Computed values

crystal; symmetry; method; magnetic moment [μ_B/atom]; experimental value
SrPtIrO6; P312; DFT-r2SCAN; 0.00; -
AgNi(SO4)2; C2/m; r2SCAN+U; 0.00; -
LuCo2Ge2; I4/mmm; DFT-r2SCAN; 0.00; -
FeIr3; Pm-3m; DFT-r2SCAN; 0.00; -
SnMoO2; P2/c; r2SCAN+U+rVV10; 0.00; -
YVO3; C2/c; r2SCAN+U; 0.00; -
Cs4CaNi3F12; R-3m; r2SCAN+U; 0.30; -
Sr4CoTiO8; Cmmm; r2SCAN+U; 0.00; -
Sr2LaIrO6; P2_1/c; DFT-r2SCAN; 0.20; -
Tl2CeBr5; Pnma; r2SCAN+U; 0.12; -
AgMnCr4S8; F-43m; DFT-r2SCAN; 1.14; -
Sr2MgPtO6; R-3; DFT-r2SCAN; 0.20; -
BaFe2S3; Pm; DFT-r2SCAN; 0.00; -
rhombohedral lanthanum nickel manganese oxide; R-3; r2SCAN+U; 0.50; La2NiMnO6 (P21/c): saturation moment per atom 0.42 μB (polycrystal, magnetization at 5 K)
FeGaRuO6; P-31c; r2SCAN+U; 0.33; -
Ag2MgMnO4; P2/m; r2SCAN+U; 0.00; -
Ti4V2O9; Cc; r2SCAN+U; 0.00; -
cobalt(II) fluorosulfate; P-3; r2SCAN+U+rVV10; 0.27; -
Ce2NCl3; Ibam; r2SCAN+U; 0.00; -
Sr3V2O3S4; P6_3; DFT-r2SCAN; 0.17; -
Sc3CoC4; Immm; DFT-r2SCAN; 0.00; -
spiroffite (Mn2Te3O8); -; r2SCAN+U; 0.00; -
CsCrP2S7; C2; DFT-r2SCAN; 0.00; -
Ba2NiTeO6; R-3m; r2SCAN+U; 0.00; -
FeOF; Pmn21; r2SCAN+U; 0.00; -
SrCo(PO4)2; C2/m; r2SCAN+U; 0.00; -
BiMnS2Br; C2/m; DFT-r2SCAN; 0.00; -
CrMoSe4; P-6m2; r2SCAN+rVV10; 0.00; -
CrP2Se6; R3; r2SCAN+rVV10; 0.22; -
EuCuSeF; P4/nmm; DFT-r2SCAN; 1.75; -
ZnMnSi2O6; C2/c; r2SCAN+U; 0.00; -
Cu2OF2; Ibam; DFT-r2SCAN; 0.40; -